GGA-PBEsol run on F5 Li2 O1 W1 [Cm] finished: volume per atom = 10.7 Å3/atom
HSE06 run on TaCo2Al [Fm-3m] (remark: without LO-TO splitting) finished: highest-frequency Γ mode without LO–TO splitting = 317 cm⁻¹
PBEsol+D3(BJ) run on Ca6InGaO2 [Fm-3m] finished: electronic density of states near the Fermi level (within about 0.2 eV) = 0.736 states/eV per atom
M06-SX run on Au1 Ga1 Se2 [R-3m], constrained to the AuAlSe₂ lattice finished: calculated Eg^dir = 1.593 eV
r2SCAN+SOC run on Cu2 In1 [I4/mmm] (remark: doubtful) finished: ΔE relative to Fd-3m = 61.13 meV/atom
PET-OMat-S (machine-learned potential) run on VPd3 [Pm-3m], +2.25% uniaxial strain along [111] (remark: not the ground state) finished: lowest ω_opt(Γ) (< 0 if imaginary) = 119.1 cm⁻¹
r²SCAN run on Ge1 Si2 Sn1 [R-3m] finished: electronic density of states near the Fermi level (within about 0.2 eV) = 0.022 states/eV per atom
HSE06+D3 run on Br2 Cl1 Si1 [C2/m], P = 2 GPa finished: lowest ω_opt(Γ) (< 0 if imaginary) = 25.60 cm⁻¹
RPA@r2SCAN run on TaWMo2 [C2/m] finished: E_form = -0.10 eV per atom
HSE06 run on La1 Sb1 Se6 Sn1 [P312] finished: calculated Eg^dir = 0.904 eV
MACE-MPA-0 (machine-learned potential) run on Ga4 In2 La2 Pd1 Pt1 [C222] finished: E_form = -0.68 eV per atom
LDA run on Zn5STe4 [R3m] finished: electron effective mass = 0.12 m0
r2SCAN+SOC run on Al1 Hf1 Pt1 [P6₃/mmc] finished: calculated electronic band gap = 0.00 eV
PET-OMat-S (machine-learned potential) run on In4 N1 P3 [Cm] finished: E_form = -0.09 eV per atom
PET-MAD-S 1.6 (machine-learned potential) run on ZrNb5C6 [P4/mmm] finished: bulk modulus B = 258 GPa
MACE-MPA-0 (machine-learned potential) run on Ag2 Ga1 In1 Se1 Te3 [P1], P = 4 GPa (remark: without LO-TO splitting) finished: highest-frequency Γ mode without LO–TO splitting = 230 cm⁻¹
r²SCAN run on Al2 Ga1 Zn2 [P-3m1] finished: E_form = 0.16 eV per atom
optB86b-vdW run on Al1 In1 Ni8 Sc2 [Immm] (remark: doubtful: it includes the strain energy of another functional's geometry) finished: excess enthalpy over a mechanical mixture of Cmmm ScNi₄Al and Cmmm ScNi₄In = 0.565 meV/atom
HSE06 run on rhombohedral BTO finished: calculated Eg^dir = 4.125 eV [observed: BaTiO3 (tetragonal, P4mm): smallest direct gap 3.05 eV (single crystal, 298 K, from k^2 extrapolation, optical absorption edge)]
SevenNet-l3i5 (machine-learned potential) run on Ti2PtNiGe2 [R3m], -2% uniaxial strain along [0001] finished: volume per atom = 16.3 Å3/atom
OFR2 run on Ti1 W1 [Fd-3m] finished: volume per atom = 15.8 Å3/atom
r²SCAN run on chalcopyrite MgSiP2 [I-42d], +2% uniaxial strain along [110], other dimensions held finished: lowest ω_opt(Γ) (< 0 if imaginary) = 135.6 cm⁻¹, orientationally averaged electronic relative permittivity εr,∞ = 7.745, n_avg (long-wavelength limit, mean over directions) = 2.783 [observed: unstrained MgSiP2 (I-42d): electronic permittivity 7.423 (single crystal, in the basal plane, ellipsometry)]
r²SCAN run on Ni1 Sc1 [Cmcm] finished: polycrystalline transverse sound velocity = 2.422 km/s, θD from elastic constants = 320.1 K
r²SCAN run on Cd2 Hg1 Mg1 S4 [I-42m], +1% biaxial strain parallel to (001) finished: E_strained − E_unstrained = 0.710 meV/atom, mean in-plane stress σ∥ (positive = tensile) = 0.454 GPa
LDA run on CsCl-type RhIn [Pm-3m] finished: electronic density of states near the Fermi level (within about 0.2 eV) = 0.616 states/eV per atom, mean Fermi speed = 4.013 10⁵ m/s
r²SCAN run on L21 NbNi₂Ga finished: volume per atom = 13.1 Å3/atom
LAK run on Cu1 Pd3 Zn2 [P4/mmm] finished: calculated electronic band gap = 0.00 eV
LDA run on VTaMoRu [P4mm] finished: electronic density of states near the Fermi level (within about 0.2 eV) = 0.476 states/eV per atom, mean Fermi speed = 3.638 10⁵ m/s
GLLB-SC run on B2 N1 P1 [I-42d], uniaxially strained by +2% along [100] finished: calculated Eg^dir = 3.382 eV
PET-OMat-S (machine-learned potential) run on ZnNi2AuN [P4/mmm], on the lattice of MgNi2AuN finished: lowest ω_opt(Γ) (< 0 if imaginary) = 55.25 cm⁻¹
PET-OMat-S (machine-learned potential) run on Zr2GaN [R-3m] finished: lowest ω_opt(Γ) (< 0 if imaginary) = 118.0 cm⁻¹
MACE-MPA-0 (machine-learned potential) run on Cd1 Sn1 Sr1 [P6₃mc] finished: volume per atom = 29.2 Å3/atom